[HSE] trigonal Rh4NiCu5 (P3m1), +1% biaxial strain in the (0001) plane: computed band gap = 0.00 eV
[rVV10] orthorhombic C4H11NO2Te (Pmn2_1): computed band gap = 2.03 eV
[HSE] trigonal Au2In2Sb (P3m1), at 1 GPa: computed band gap = 0.00 eV
[HSE] Mg2MnIBr5 (Cm), spins ferromagnetic: computed band gap = 4.41 eV
[PBE0] orthorhombic Sc2O3 (Pbcn), on the lattice of In2O3: computed band gap = 5.98 eV; vs measured: unstrained Sc2O3 (Ia-3): band gap 6.3 eV
[HSE] hexagonal Ti4InN2S (P-6m2), +2.4% biaxial strain in the (11-20) plane: computed band gap = 0.00 eV
[DD-RSH-CAM] C4H6Se (C2/c): computed band gap = 4.25 eV
[HSE] ZrNb2Pt (Ama2): computed band gap = 0.00 eV
[r²SCAN+SOC] monoclinic Cd3Sn2Se2Te3 (C2/m), +0.75% biaxial strain in the (001) plane: computed band gap = 0.00 eV
[HSE] rhombohedral Ga6AlN3Sb4 (R3m): computed band gap = 0.00 eV
[evGW0@r²SCAN] tetragonal Pb6CdSe7 (I4/mmm): computed band gap = 0.95 eV
[r²SCAN] rhombohedral Fe2CoPd3Ni2 (R3m), at 3 GPa: computed band gap = 0.00 eV
[LDA] D019 WIr3, +6.75% shear strain between [11-20] and [1-100]: computed band gap = 0.00 eV
[rev-vdW-DF2] hexagonal WMo2Se6 (P-6m2), +3% biaxial strain in the (0001) plane, other dimensions held: computed band gap = 0.64 eV
[GGA-PBEsol] triclinic GaAlSTeSe (P1): computed band gap = 1.77 eV
[B3LYP] monoclinic Sn2SeTe (Cm): computed band gap = 1.09 eV